Calculated properties

We ran PET-OMat-S (machine-learned potential) on Bi2FeBa3O9 [P-3m1] (shear strain of +6.75% between the [11-20] and [1-100] directions) (remark: without LO-TO splitting) and found that its highest zone-center phonon is 608 cm⁻¹. We ran PET-OMat-S (machine-learned potential) on L21 SnCuRh2 (remark: without LO-TO splitting) and found that its highest zone-center phonon is 200 cm⁻¹. When Ta8Si3Ge [P422] is calculated with MACE-MPA-0 (machine-learned potential) (remark: without LO-TO splitting), the highest zone-center phonon is 379 cm⁻¹. We ran DFT (r2SCAN) on YCd2SbO6 [R3] (remark: without LO-TO splitting) and found that its highest zone-center phonon is 711 cm⁻¹. When Zn3CdS3Te [Cm] (-1.5% axial strain in the [100] direction) is calculated with DFT (PBEsol) (remark: without LO-TO splitting), the highest zone-center phonon is 305 cm⁻¹. We ran DFT (r2SCAN) on GaCuMg4 [I422] ((100) plane strained biaxially by -3%) (remark: without LO-TO splitting) and found that its highest zone-center phonon is 285 cm⁻¹. We ran hybrid DFT (HSE06) on SnSrBa2Se3S [Pm] (remark: without LO-TO splitting) and found that its highest zone-center phonon is 198 cm⁻¹. When SnGe5P6 [Cm] (at 1.5 GPa) is calculated with r2SCAN+D3(BJ) (remark: without LO-TO splitting), the highest zone-center phonon is 387 cm⁻¹. When SnPb3Se3Te [R3m] ((0001) plane strained biaxially by -3%) is calculated with PET-OMat-S (machine-learned potential) (remark: doubtful: the cell's symmetry or starting geometry may have kept it from a lower structure; without LO-TO splitting), the highest zone-center phonon is 156 cm⁻¹. When Ti2Mg2SrO7 [Imm2] is calculated with DFT (r2SCAN) (remark: without LO-TO splitting), the highest zone-center phonon is 781 cm⁻¹. We ran PET-OMAD-S (machine-learned potential) on rocksalt InN ((110) plane strained biaxially by -2.4%) (remark: without LO-TO splitting) and found that its highest zone-center phonon is 373 cm⁻¹. Experimentally, InN (F-43m) has a highest zone-centre phonon of 457 cm⁻¹ (film, Raman scattering). When NbTaSc6O2 [Fm-3m] is calculated with hybrid DFT (HSE06) (remark: without LO-TO splitting), the highest zone-center phonon is 396 cm⁻¹. When Al2NP [Pmn21] (+1% biaxial strain in the (001) plane) is calculated with DFT (PBEsol) (remark: without LO-TO splitting), the highest zone-center phonon is 607 cm⁻¹. We ran DFT (PBEsol) on ThCa2S4 [Cmmm] (-4.5% axial strain in the [001] direction) (remark: without LO-TO splitting) and found that its highest zone-center phonon is 286 cm⁻¹. We ran DFT (PBEsol) on AgScZr2 [Pmm2] (remark: without LO-TO splitting) and found that its highest zone-center phonon is 204 cm⁻¹. When ScBiOS2 [Ima2] is calculated with DFT (r2SCAN) (remark: without LO-TO splitting), the highest zone-center phonon is 550 cm⁻¹. When TlPbRbBr6 [P312] is calculated with DFT (r2SCAN) (remark: without LO-TO splitting), the highest zone-center phonon is 145 cm⁻¹. We ran GFN1-xTB (tight binding) on ZrSi3C4 [P-4m2] (remark: without LO-TO splitting) and found that its highest zone-center phonon is 715 cm⁻¹. When Cs2PoI6 [I4/m] ((001) plane strained biaxially by +1.5%) is calculated with DFT (r2SCAN) (remark: without LO-TO splitting), the highest zone-center phonon is 137 cm⁻¹. We ran optB88-vdW on PbBa2F6 [Immm] (remark: without LO-TO splitting) and found that its highest zone-center phonon is 322 cm⁻¹. We ran DFT (PBEsol) on Al3WTa2 [R-3m] (remark: without LO-TO splitting) and found that its highest zone-center phonon is 568 cm⁻¹. We ran DFT (PBEsol) on In3AuCa2 [Cm] (remark: without LO-TO splitting) and found that its highest zone-center phonon is 186 cm⁻¹. When Sn2ZnMgSb4 [I-4] (under an applied pressure of 4.5 GPa) is calculated with PET-OMat-S (machine-learned potential) (remark: without LO-TO splitting), the highest zone-center phonon is 299 cm⁻¹. When BaCaCdSb2 [Cmc21] is calculated with DFT (PBEsol) (remark: without LO-TO splitting), the highest zone-center phonon is 215 cm⁻¹. When AgLuYO2 [I4mm] is calculated with DFT (r2SCAN) (remark: without LO-TO splitting), the highest zone-center phonon is 542 cm⁻¹. We ran DFT (r2SCAN) on Ca3SeC3 [P-6m2] (-2.25% axial strain in the [0001] direction) (remark: without LO-TO splitting) and found that its highest zone-center phonon is 1745 cm⁻¹. When ScTiP2 [R-3m] is calculated with DFT (PBEsol) (remark: without LO-TO splitting), the highest zone-center phonon is 379 cm⁻¹. When SnIn2BeAs2P2 [C2] is calculated with DFT (PBEsol) (remark: without LO-TO splitting), the highest zone-center phonon is 541 cm⁻¹. When Ti2MnB2 [Cmmm] is calculated with SevenNet-0 (machine-learned potential) (remark: without LO-TO splitting), the highest zone-center phonon is 820 cm⁻¹. When GaNaCs2Br6 [Fm-3m] (constrained to the Cs2NaInBr6 lattice) is calculated with r2SCAN+D3(BJ)-ATM (remark: without LO-TO splitting), the highest zone-center phonon is 173 cm⁻¹. We ran rVV10 on SrOCl [C2/m] (remark: without LO-TO splitting) and found that its highest zone-center phonon is 755 cm⁻¹. When ZnNiPtLa [R3m] is calculated with PET-OMat-S (machine-learned potential) (remark: without LO-TO splitting), the highest zone-center phonon is 217 cm⁻¹.